{"formula": "rocksalt KBr", "case": "+1.5% uniaxial strain along [111]", "measured": "unstrained KBr (Fm-3m): band gap = 7.4 eV", "xc": "GW (G0W0 from r2SCAN)", "computed direct gap E_g,dir [eV]": 7.335}
{"formula": "ilmenite ZnSnO3", "case": "at 10 GPa", "measured": "ZnSnO3 (R-3) at ambient pressure: band gap = 3.7 eV (powder, optical absorption)", "xc": "HSE06", "computed direct gap E_g,dir [eV]": 3.741, "harmonic mean of the directional hole effective masses [m₀]": 2.821}
{"formula": "monoclinic BeAs2", "sg": "#15", "case": "-1.6% biaxial strain in the (001) plane", "xc": "HSE06", "computed direct gap E_g,dir [eV]": 1.057, "harmonic mean of the directional hole effective masses [m₀]": 0.216, "strain energy [meV atom⁻¹]": 4.921, "⟨σ_∥⟩ (tension positive) [GPa]": -2.616}
{"formula": "Mg2Hg3SeSTe3", "sg": "C2221", "case": "on the lattice of Mg2Cd3SeSTe3", "xc": "TPSSh", "computed direct gap E_g,dir [eV]": 0.935}
{"formula": "tetragonal Y2O2Te", "sg": "#139", "xc": "PBEsol", "computed direct gap E_g,dir [eV]": 2.235}
{"formula": "Mg2Ga2O5", "sg": "P63/mmc", "case": "on the lattice of Mg2In2O5", "xc": "HSE06", "computed direct gap E_g,dir [eV]": 2.893, "harmonic mean of the directional hole effective masses [m₀]": 2.873, "median ħω of optical transitions [eV]": 8.935}
{"formula": "MgCdZnHgS4", "sg": "Pmm2", "case": "on the lattice of MgCdZnHgSe4", "xc": "HSE06", "computed direct gap E_g,dir [eV]": 1.797}
{"formula": "scheelite-type SrZnF4", "xc": "HSE06", "computed direct gap E_g,dir [eV]": 7.568}
{"formula": "triclinic Zn5HgTe6", "sg": "#1", "xc": "AK13", "computed direct gap E_g,dir [eV]": 0.870}
{"formula": "orthorhombic POBr3", "sg": "#31", "xc": "DD-PBE0", "computed direct gap E_g,dir [eV]": 6.755}
{"formula": "ZrO2", "sg": "Pca21", "case": "+3% biaxial strain in the (010) plane", "measured": "unstrained ZrO2 (monoclinic, P21/c): smallest direct gap = 5.3 eV (electron energy loss spectroscopy)", "xc": "HSE06", "computed direct gap E_g,dir [eV]": 5.693, "⟨σ_∥⟩ (tension positive) [GPa]": 8.548}
{"formula": "15R-ZnS", "sg": "R3m", "measured": "ZnS (zinc blende, F-43m): band gap = 3.68 eV (direct, bulk)", "xc": "vdW-DF-C09", "computed direct gap E_g,dir [eV]": 2.231}
{"formula": "trigonal ZrTi2Pt3Si3", "sg": "#156", "xc": "PBEsol", "computed direct gap E_g,dir [eV]": 1.369}
{"formula": "C3NH5Cl", "case": "two-dimensional structure", "xc": "PBEsol", "computed direct gap E_g,dir [eV]": 4.274}
{"formula": "monoclinic C4H4As8", "sg": "#14", "xc": "r2SCAN+D3(BJ)", "computed direct gap E_g,dir [eV]": 0.774}
{"formula": "tetragonal BaWO4", "case": "-1.5% biaxial strain in the (001) plane", "xc": "HSE06@PBE", "computed direct gap E_g,dir [eV]": 6.595}
{"formula": "SnBr2", "sg": "Pnma", "measured": "band gap = 3.4 eV", "xc": "LDA", "computed direct gap E_g,dir [eV]": 1.993}
{"formula": "monoclinic SnF4", "sg": "#15", "xc": "PBEsol+D3(BJ)", "computed direct gap E_g,dir [eV]": 2.653}
{"formula": "HgMg2Zn2SeTe4", "sg": "Cm", "xc": "LDA", "computed direct gap E_g,dir [eV]": 0.357}
{"formula": "monoclinic C8H20AuF6N4P", "sg": "#12", "xc": "rVV10", "computed direct gap E_g,dir [eV]": 3.434}
{"formula": "trigonal C6H16ClN", "sg": "#159", "case": "at 0.5 GPa", "xc": "CAM-B3LYP", "computed direct gap E_g,dir [eV]": 10.60}
{"formula": "rhombohedral Mg2ZrTiO6", "sg": "#146", "case": "+2% biaxial strain in the (11-20) plane", "xc": "HSE06", "computed direct gap E_g,dir [eV]": 5.345, "median ħω of optical transitions [eV]": 9.102}
{"formula": "In3Al2P3As2", "sg": "R3m", "case": "-3.6% biaxial strain in the (0001) plane, other dimensions held", "xc": "TPSS", "computed direct gap E_g,dir [eV]": 0.931}
{"formula": "alpha-MoO3", "sg": "Pnma", "case": "+1.6% biaxial strain in the (100) plane, other dimensions held", "measured": "MoO3 (orthorhombic alpha-MoO3, Pnma): smallest direct gap = 3.2 eV (nanostructure, diffuse reflectance spectroscopy)", "xc": "DSH", "computed direct gap E_g,dir [eV]": 5.163}
{"formula": "monoclinic Ag2AlGaGeO6", "sg": "#5", "xc": "HSE06", "computed direct gap E_g,dir [eV]": 2.812, "median ħω of optical transitions [eV]": 9.930}
{"formula": "triclinic Cu2Ga4S6IBr", "sg": "#1", "case": "at 3 GPa", "xc": "r2SCAN", "computed direct gap E_g,dir [eV]": 1.406}
{"formula": "tetragonal CsCaBi", "sg": "#129", "case": "at 3 GPa", "xc": "HSE06", "computed direct gap E_g,dir [eV]": 2.214, "Voigt–Reuss–Hill shear modulus [GPa]": 9.07, "modulus of elasticity (Hill average) [GPa]": 24.63, "elastic modulus C11 [GPa]": 46.72, "elastic modulus C12 [GPa]": 15.98, "elastic modulus C13 [GPa]": 22.34}
{"formula": "tetragonal Tl2GeI4", "sg": "#139", "case": "on the lattice of Cs2GeI4", "xc": "GW (G0W0 from HSE06)", "computed direct gap E_g,dir [eV]": 1.629}
{"formula": "C3H5N9", "sg": "P-1", "case": "-1% biaxial strain in the (001) plane", "xc": "HSE06+D3", "computed direct gap E_g,dir [eV]": 4.798, "strain energy [meV atom⁻¹]": 0.430, "⟨σ_∥⟩ (tension positive) [GPa]": -0.413}
{"formula": "stannite Ag2ZnSnS4", "case": "at 3 GPa", "xc": "HSE06", "computed direct gap E_g,dir [eV]": 1.507}
{"formula": "tetragonal Sr2OTe", "sg": "#129", "case": "at 8 GPa", "xc": "MGGAC", "computed direct gap E_g,dir [eV]": 2.371}
{"formula": "orthorhombic Sc2S2Se", "sg": "#71", "case": "+3% shear strain between [001] and [100]", "xc": "HSE06", "computed direct gap E_g,dir [eV]": 2.615, "harmonic mean of the directional hole effective masses [m₀]": 0.344, "strain energy [meV atom⁻¹]": 2.658, "shearing stress [GPa]": 1.344}